DFT results

Li15Si4 (I-43d)
functional: r2SCAN
remark: doubtful: it includes the strain energy of another functional's geometry
E_f: -0.2 eV atom⁻¹
expt.: formation enthalpy -437 kJ/mol (powder, 298 K)